DFT (LDA) gives HBr (P63/mmc) a mean atomic volume of 16.5 Å^3/atom. As measured, HBr (Cmc21) has a volume of 23.36 Å³/atom (diffraction). r²SCAN+D3(BJ) predicts that C8H6O2 (P2_1/c) (remark: doubtful: the cell may not be fully relaxed) has a mean atomic volume of 9.9 Å^3/atom. DFT (LDA) gives GaAlPAs (Pmm2) a mean atomic volume of 21.3 Å^3/atom. DFT (r2SCAN) predicts that AsNi2GaO6 (R3) has a mean atomic volume of 9.5 Å^3/atom. MACE-MPA-0 (machine-learned potential) gives SrLiAs (P6_3/mmc) a mean atomic volume of 23.9 Å^3/atom. As measured, SrLiAs (Pnma) has a volume of 23.13 Å³/atom (295 K, diffraction). GFN1-xTB (tight binding) predicts that Ga2InPAs2 (P3m1) ((0001)-plane biaxial strain: +1.5%) has a mean atomic volume of 24.7 Å^3/atom. DFT (LDA) gives In3Se (Imm2) (remark: doubtful: it relaxed to a cell whose proportions differ from the given one's by over 8%) a mean atomic volume of 25.3 Å^3/atom. DFT (r2SCAN) predicts that Li2CaAsP (Fmm2) (Fmm2 site ordering) has a mean atomic volume of 18.0 Å^3/atom. PET-MAD-S 1.6 (machine-learned potential) gives Ga2Al2NAs3 (P-4m2) ((001)-plane biaxial strain: +1.5%) a mean atomic volume of 19.8 Å^3/atom. DFT (r2SCAN) predicts that NbCo4Ti5 (P4/mmm) (P = 6 GPa) has a mean atomic volume of 13.7 Å^3/atom. PET-OMAD-S (machine-learned potential) gives Cd4Sb2S (I4/mmm) a mean atomic volume of 26.9 Å^3/atom. SevenNet-0 (machine-learned potential) predicts that Zr4C3O (R-3m) has a mean atomic volume of 12.9 Å^3/atom.